vanadium pentafluoride (space group Cc, No. 9), at 1.5 GPa
functional: rVV10
remark: without LO-TO splitting
highest Γ-point phonon frequency: 799 1/cm

Pd-Ir compound Pd7Ir (space group Fm-3m, No. 225)
functional: r²SCAN+rVV10
mean atomic volume: 15 Å³/atom

Mg3Zn4S5Se2 (space group R3m, No. 160)
functional: r²SCAN0+SOC
calculated minimum direct band gap: 3.889 eV

niobium molybdenum nitride Nb2Mo3N5 (space group P-6m2, No. 187), on the lattice of W2Mo3N5
functional: DFT (r2SCAN)
density of states N(E) averaged over approximately E_F ± 0.2 eV: 0.370 states/eV per atom

Ti-Ta-Mn-Ir compound TiTaMnIr (space group F-43m, No. 216)
functional: DFT (PBEsol)
Debye temperature (elastic): 271.9 K

yttrium pyrosilicate (space group Fd-3m, No. 227)
functional: MACE-MPA-0 (machine-learned potential)
remark: without LO-TO splitting
highest Γ-point phonon frequency: 738 1/cm

tin germanide SnGe3 (space group P-4m2, No. 115), +2.25% shear strain between [110] and [001]
functional: DFT (r2SCAN)
density of states N(E) averaged over approximately E_F ± 0.2 eV: 0.034 states/eV per atom
strain energy: 2.055 meV per atom
τ: 1.146 GPa

TlHfS2Cl (space group P21/m, No. 11)
functional: DFT (r2SCAN)
formation enthalpy: -1.6 eV atom⁻¹

LaYSc2Au4In4 (space group C2/m, No. 12)
functional: DFT (PBEsol)
mean atomic volume: 22 Å³/atom

Sr-Ag compound SrAg5 (space group F-43m, No. 216)
functional: AM05
remark: doubtful: it includes the strain energy of another functional's geometry
formation enthalpy: -0.1 eV atom⁻¹

indium gallium nitride InGa6N7 (space group R3m, No. 160)
functional: DFT (PBEsol)
elastic stiffness coefficient c13: 87.59 GPa
elastic stiffness coefficient c33: 372.8 GPa
elastic stiffness coefficient c44: 77.53 GPa
ν_VRH: 0.277
empirically estimated Vickers hardness: 13.99 GPa
polycrystalline P-wave velocity: 6.919 km/s

magnesium metagermanate (space group R32, No. 155)
functional: DFT (PBEsol)
K_0: 185 GPa
measured: MgGeO3 (ilmenite, R-3): bulk modulus 195 GPa

K2H6SiO6 (space group R-3)
functional: DFT (PBEsol)
Hill shear modulus: 15.83 GPa
Young's modulus (Voigt–Reuss–Hill average): 42.13 GPa
elastic stiffness coefficient c11: 63.40 GPa
elastic stiffness coefficient c12: 20.80 GPa
elastic stiffness coefficient c13: 38.08 GPa

tantalum cobalt phosphide Ta2CoP (space group Amm2, No. 38)
functional: PBEsol+DMFT
largest local d moment surviving at long times in the paramagnet: 0.179 Bohr magnetons
largest instantaneous d-shell magnetic moment: 1.399 Bohr magnetons
quasi-particle mass in units of the bare band mass: 1.152

B3NP2 (space group Imm2, No. 44)
functional: GFN1-xTB (tight binding)
remark: without LO-TO splitting
highest Γ-point phonon frequency: 914 1/cm

CaBi2S3O (space group Cm)
functional: DD-RSH-CAM
calculated bandgap energy: 2.0 eV